Q: What does HSEsol give for Li₂CuO₂ in Immm, No. 71?
A: The calculated energy band gap is 2.84 eV.

Q: What does TPSS give for B₂AlP₂As in P3m1, No. 156?
A: The volume per atom is 15.3 Å³ per atom.

Task: estimate the MACE-MPA-0+D3(BJ) (machine-learned potential) result for Hg₄BeTe₅ in Imm2, No. 44 (remark: without LO-TO splitting).
Answer: maximum zone-center phonon frequency (no LO-TO splitting) 462 cm⁻¹

Q: What does DFT (r2SCAN) give for cubic Sr₂Si in Fm3̄m, No. 225?
A: The density is 3.037 g/cc, the mean NN distance is 3.305 angstrom, the unit-cell edge length a is 7.632 angstrom and the ⟨dNN⟩ (Sr site, 4-fold coordination) is 3.305 angstrom.

Task: estimate the SevenNet-l3i5 (machine-learned potential) result for Co₃Ni₂Si₁₀ in Immm, No. 71 (remark: without LO-TO splitting).
Answer: maximum zone-center phonon frequency (no LO-TO splitting) 430 cm⁻¹

Q: What does DFT (PBEsol) give for ordered Sn₀.₄Si₀.₆ in Cm, No. 8 (biaxial ε∥ = +2%, (001) plane)?
A: The unit-cell edge length a is 21.95 angstrom, the lattice parameter b is 4.236 angstrom, the lattice constant c is 5.789 angstrom, the density is 4.124 g/cc, the mean NN distance is 2.482 angstrom and the shortest Sn–neighbor distance in the first coordination shell is 2.588 angstrom.

Task: estimate the MACE-MPA-0 (machine-learned potential) result for TiTaSi₂ in P6̄m2, No. 187 (uniaxial strain ε = +1.2% along [001]) (remark: without LO-TO splitting).
Answer: maximum zone-center phonon frequency (no LO-TO splitting) 235 cm⁻¹

Task: estimate the MACE-MPA-0 (machine-learned potential) result for IrCu in P4/mmm, No. 123.
Answer: elastic stiffness coefficient c44 110.7 GPa, Poisson's ratio (Voigt–Reuss–Hill average) 0.363, longitudinal acoustic velocity (polycrystalline average) 4.369 km/s, S-wave velocity of the polycrystalline material 2.027 km/s and elastic Debye temperature θD 286.8 K

Task: estimate the DFT (PBE) result for VSO₅ in Pnma, No. 62.
Answer: volume per atom 13.3 Å³ per atom
Measurements on VSO5 (Pnma) find a volume of 11.70 Å³/atom (292 K, diffraction).

Q: What does rev-vdW-DF2 give for diamond-cubic Ge?
A: The G_Hill is 41.21 GPa, the Young's modulus E in the Hill approximation is 99.50 GPa, the elastic stiffness coefficient c11 is 98.08 GPa, the elastic stiffness coefficient c12 is 35.94 GPa, the elastic stiffness coefficient c44 is 49.78 GPa and the Poisson's ratio (Voigt–Reuss–Hill average) is 0.207.
In the lab, Ge (Fd-3m) shows a shear modulus of 55 GPa (polycrystal, 298 K), a Young's modulus of 131.6 GPa (isotropic aggregate from single-crystal elastic constants), a C11 of 124 GPa (diamond, 298 K, ultrasound), a C12 of 48.3 GPa (single crystal, 298 K, adiabatic), a C44 of 66.7 GPa (300 K) and a Poisson's ratio of 0.27 (diamond, 300 K).

Q: What does DFT (PBE) give for IrCo in Pm, No. 6?
A: The shortest Co–neighbor distance in the first coordination shell is 2.501 angstrom and the largest Co–ligand distance in the first coordination shell is 2.717 angstrom.

Task: estimate the revPBE result for ordered PbS₀.₅Se₀.₅ in R3̄m, No. 166 (external pressure of 2 GPa).
Answer: calculated lowest direct bandgap 0.206 eV
Measurements on PbS0.5Se0.5 (alloy, Fm-3m) at ambient pressure find a band gap of 0.33 eV (300 K).